{"compound": "TiS2", "space_group": "P-3m1", "method": "GFN1-xTB (tight binding)", "remark": "doubtful: it relaxed to a cell whose proportions differ from the given one's by over 8%", "volume [Å³/atom]": 17.3, "observed": "volume 19.14 Å³/atom (diffraction)"}
{"compound": "NaAgB2", "space_group": "P-6m2", "system": "at 6 GPa", "method": "DFT (PBE)", "density of states within about 0.2 eV of the Fermi level [states/eV per atom]": 0.137}
{"compound": "Pb2MoO5", "space_group": "C2/m", "system": "+2% uniaxial strain along [010]", "method": "DFT (PBE)", "remark": "doubtful", "mean electron effective mass [m_e]": 1.10}
{"compound": "zinc-blende InAs", "space_group": "F-43m", "system": "-1.2% biaxial strain in the (111) plane", "method": "GFN1-xTB (tight binding)", "lowest optical phonon at the zone centre (negative if imaginary) [cm⁻¹]": 232.3}
{"compound": "MgZnO2", "space_group": "Cmmm", "system": "-1.6% biaxial strain in the (001) plane", "method": "PET-OMAD-S (machine-learned potential)", "energy relative to the unstrained cell [meV/atom]": 2.342, "mean in-plane stress, positive in tension [GPa]": -1.847}
{"compound": "In2AlBN4", "space_group": "Cm", "method": "AM05", "remark": "doubtful", "hole mass (harmonic mean over directions) [m_e]": 1.434}
{"compound": "ScAl3N4", "space_group": "P-43m", "method": "SevenNet-l3i5 (machine-learned potential)", "volume [Å³/atom]": 11.6}
{"compound": "monoclinic LiYO2", "system": "-1.2% uniaxial strain along [010]", "method": "DFT (PBEsol)", "energy relative to the unstrained cell [meV/atom]": 0.793, "uniaxial stress, positive in tension [GPa]": -1.630}
{"compound": "TaNb3O8", "space_group": "C2/m", "system": "-2% uniaxial strain along [100]", "method": "DFT (PBE)", "volume [Å³/atom]": 11.9}
{"compound": "GaAlS3", "space_group": "C2/m", "method": "MACE-MPA-0+D3(BJ) (machine-learned potential)", "lowest optical phonon at the zone centre (negative if imaginary) [cm⁻¹]": -46.89}
{"compound": "Ga2AlP2Sb", "space_group": "P3m1", "system": "on the lattice of Ga2AlAs2Sb", "method": "SevenNet-0 (machine-learned potential)", "shear modulus (Hill average) [GPa]": 24.13, "Young's modulus (Hill average) [GPa]": 58.24, "elastic constant C11 [GPa]": 67.04, "elastic constant C12 [GPa]": 17.58, "elastic constant C13 [GPa]": 14.57, "elastic constant C33 [GPa]": 70.26}
{"compound": "ZnHgS2", "space_group": "P-4m2", "method": "PBE+D4", "lowest optical phonon at the zone centre (negative if imaginary) [cm⁻¹]": 41.04}
{"compound": "SnO2", "space_group": "P6_222", "method": "HSE06@PBE", "calculated band gap [eV]": 3.69, "observed": "SnO2 (rutile, P42/mnm): band gap 3.59 eV (direct forbidden)"}
{"compound": "AuInSn", "space_group": "F-43m", "system": "on the lattice of PtInSn", "method": "WC", "density of states within about 0.2 eV of the Fermi level [states/eV per atom]": 0.294, "mean Fermi velocity [10⁵ m/s]": 11.27}
{"compound": "Ba2BiTaO6", "space_group": "R-3", "system": "+1% biaxial strain in the (0001) plane", "method": "DFT (PBEsol)", "remark": "doubtful", "hole mass (harmonic mean over directions) [m_e]": 0.431}
{"compound": "Nb2W2SSe7", "space_group": "Pm", "system": "-2% biaxial strain in the (001) plane", "method": "PBE+D3(BJ)", "longest distance from Se to its first shell of neighbours [Å]": 2.583, "strain normal to the (001) plane [%]": 0.638}
{"compound": "W3Ge2Si4", "space_group": "Cm", "system": "+2.25% biaxial strain in the (001) plane, other dimensions held", "method": "DFT (PBE)", "calculated band gap [eV]": 0.00}
{"compound": "1T-RhTe2", "space_group": "P-3m1", "system": "-1.2% biaxial strain in the (0001) plane", "method": "r2SCAN+rVV10", "calculated band gap [eV]": 0.00, "observed": "unstrained RhTe2 (pyrite type, Pa-3): band gap 0 eV (a metal, no gap)"}
{"compound": "GeSc2SeTe3", "system": "2D sheet, +0.5% biaxial strain in its plane", "method": "rev-vdW-DF2", "remark": "doubtful", "electron affinity [eV]": 4.86}
{"compound": "Cs2VF6", "space_group": "Cmcm", "method": "r2SCAN meta-GGA", "calculated gap between filled and empty bands at the mesh's k-points, which can be wider than the band gap (0 if under 0.1 eV) [eV]": 0.82}
{"compound": "Ta3SbO10", "space_group": "Pm", "method": "DFT (PBE)", "volume [Å³/atom]": 14.1}
{"compound": "VMoO5", "space_group": "I4mm", "method": "revPBE", "remark": "doubtful: it includes the strain energy of another functional's geometry", "formation energy [eV/atom]": -1.90}
{"compound": "Zn4SeS3", "space_group": "P-43m", "method": "Stillinger-Weber (force field)", "volume [Å³/atom]": 20.8}
{"compound": "WSe2", "system": "2D sheet", "method": "SCAN", "calculated band gap [eV]": 1.68}
{"compound": "W2Rh3Co3", "space_group": "Amm2", "system": "+1% uniaxial strain along [001]", "method": "DFT (PBEsol)", "volume [Å³/atom]": 12.7}
{"compound": "CuMnO2", "space_group": "P4/mmm", "system": "at 1.5 GPa", "method": "DFT (PBE)", "calculated band gap [eV]": 0.00}
{"compound": "PtS2", "space_group": "P-3m1", "method": "rev-vdW-DF2", "remark": "without LO-TO splitting", "highest zone-center phonon frequency [cm-1]": 341, "observed": "PtS2 (P-3m1): highest zone-centre phonon 343 cm⁻¹ (film, Raman)"}
{"compound": "CoCu3", "space_group": "C2/m", "method": "PET-OMat-S (machine-learned potential)", "bulk modulus [GPa]": 155}
{"compound": "CoAgCu2", "space_group": "C2/m", "system": "+3% biaxial strain in the (001) plane, other dimensions held", "method": "DFT-LDA", "density of states within about 0.2 eV of the Fermi level [states/eV per atom]": 1.061, "mean Fermi velocity [10⁵ m/s]": 2.558, "spin polarisation near the Fermi level [%]": -68.15, "largest spin moment on one atom [μB]": 1.602}
{"compound": "AlB6N7", "space_group": "Fmm2", "method": "PBE+D3(BJ)", "volume [Å³/atom]": 9.4}
{"compound": "NbZrCN", "space_group": "P4/mmm", "method": "DFT-LDA", "density of states at the Fermi level [states/eV per atom]": 0.354, "mean Fermi velocity [10⁵ m/s]": 7.837}
{"compound": "TiSiO4", "space_group": "P2", "system": "-3.6% uniaxial strain along [010]", "method": "HSE06 hybrid DFT", "calculated smallest direct gap [eV]": 5.396}